DFT results

formula & space group & system & functional & remark & result & expt. \\
\hline
ZrVCl6 & P-31m & wavelength: 589 & HSE06 with independent particles & - & α at 589 nm based on the HSE06 electronic structure 0 per μm; independent-particle optical dielectric constant from the HSE06 band structure 3.59 & - \\
α-beryllium nitride & - & - & r2SCAN meta-GGA & - & compression modulus 227 GPa & - \\
Ti2ZnN MAX phase & - & double counting: following, bands: r2scan, kelvin: 600 & r2SCAN+DMFT at 600 K & - & percentage of magnetic-ion-derived states at the poorer edge of the DMFT gap E_g, reported as 0 if E_g is zero or set by a wide band 0.00 % & - \\
Co8H & R-3m & - & r2SCAN meta-GGA & - & atomic volume 9.9 Å³ per atom & - \\
Ti3IrO & Cmcm & - & r2SCAN+DMFT at 600 K with a fixed double counting, paramagnetic & - & paramagnetic DMFT band gap 0.0 eV; m*/m_band (DMFT) 1.16; γ per formula unit (DMFT) 8.4 mJ/(mol K²); instantaneous local moment (DFT+DMFT) 1.56 μB; DMFT local moment m_loc on long timescales 0.10 μB & - \\
Cu3MgV4O14 & P1 & - & r2SCAN+U & the magnetic order is undecided & maximum on-site magnetic moment 0.73 μB; saturation magnetization 0.04 T; FM stabilisation energy against the most favourable competing order -5 meV per magnetic atom & - \\
Ti4AlN2 & Cmcm & - & r2SCAN meta-GGA & - & formation energy per atom -1.29 eV/atom & - \\
Cu6MoO8 & R-3 & - & r2SCAN+U+rVV10 & - & atomic volume 10.6 Å³ per atom & - \\
Ba4Ti11O26 & P1 & - & r2SCAN+U & - & G-modulus 63 GPa; elastic modulus (E) 161 GPa & - \\
niobium subcarbide (Nb2C) & Pnma & (1 0 2) face & r2SCAN meta-GGA & - & surface energy per unit area 3.14 J/m^2 & - \\
Sr2Mg3H10 & C2/m & - & HSE06 hybrid DFT & - & theoretical E_g 3.88 eV & - \\
CoNi3Si4 & Pm & - & r2SCAN meta-GGA & - & volumetric mass density 6.11 g/cm^3; energy relative to competing phases 8 meV/atom; atomisation energy per atom 5.14 eV/atom; D(E_F) 0.25 per eV per atom & - \\
pyrite-type platinum dibismuthide(1 0 0) slab & Pa-3 & - & r2SCAN meta-GGA & - & work function φ 4.27 eV & - \\
ordered Cd0.8Zn0.2O & Cmc2_1 & - & derived from DFT (r2SCAN) & - & energy gap E_g of the r²SCAN calculation used as input to G₀W₀ 0.28 eV & - \\
Ti5Fe3 & Im-3m & - & r2SCAN meta-GGA & - & magnetization M 0.16 μB per atom & - \\
Y2BiO2 & I4/mmm & - & the RPA on the bulk modulus (on r2SCAN's orbitals) & - & random phase approximation (RPA) bulk modulus B 78.2 GPa & - \\
HfTaN & P4/nmm & - & r2SCAN+DMFT at 600 K, paramagnetic & - & m*/m_band (DMFT) 1.04; γ per formula unit (DMFT) 3.2 mJ/(mol K²); instantaneous local moment (DFT+DMFT) 1.649 μB; DMFT local moment m_loc on long timescales 0.10 μB; paramagnetic DMFT band gap 0.0 eV & - \\
ordered LiTe0.5S1.5 & P2_1/c & - & HSE06 hybrid DFT & - & theoretical smallest direct band-gap energy E_g,dir 1.65 eV & band gap = 1.95 eV (powder, diffuse reflectance) \\
Sc4TiNi5 & P4/mmm & (111) surface, no spin & r2SCAN meta-GGA & - & work function φ 3.51 eV & - \\
Pr2SnSi2S8 & Cc & - & r2SCAN meta-GGA & - & atomic volume 24.5 Å³ per atom & - \\
Ba4OF6(1 0 0) slab & P4_2/nmc & - & r2SCAN meta-GGA & - & surface energy per unit area 0.48 J/m^2 & - \\
Sr2Sc2O5 & Ima2 & - & HSE06 hybrid DFT & - & theoretical smallest direct band-gap energy E_g,dir 4.71 eV; theoretical band gap in the presence of spin-orbit coupling 4.71 eV & - \\
LiVMoO6 & Cm & - & r2SCAN meta-GGA & - & atomic volume 11.6 Å³ per atom & - \\
YTa3C4 & Cmmm & (010) surface & r2SCAN meta-GGA & - & surface energy per unit area 1.51 J/m^2 & - \\
BaHg8 & I4/mmm & - & r2SCAN meta-GGA & - & magnetization M 0.00 μB per atom & - \\
LaMn4Si2 & Cmmm & - & r2SCAN meta-GGA & - & G-modulus 65 GPa; elastic modulus (E) 155 GPa & - \\
Fe2CoGa & F-43m & (111) surface & r2SCAN meta-GGA & - & surface energy per unit area 2.19 J/m^2 & - \\
Cs3Mg2F7 & I4/mmm & - & r2SCAN meta-GGA & - & formation energy per atom -3.39 eV/atom & - \\
YCdIn & P-3m1 & - & r2SCAN meta-GGA & - & formation energy per atom -0.52 eV/atom & - \\
MoZn7 & Fm-3m & compare: mixture & RPBE & - & volume V from the Hammer–Hansen–Nørskov functional (RPBE) 15.40 Å³ per atom; E_form (GGA-RPBE) -0.005 eV/atom & - \\
vanadium diphosphide (VP2) & C2/m & - & r2SCAN meta-GGA & - & compression modulus 160 GPa & - \\
CaFeAl4 & Pmma & - & r2SCAN meta-GGA & - & volumetric mass density 3.17 g/cm^3; energy relative to competing phases 49 meV/atom; atomisation energy per atom 3.78 eV/atom; D(E_F) 0.29 per eV per atom & - \\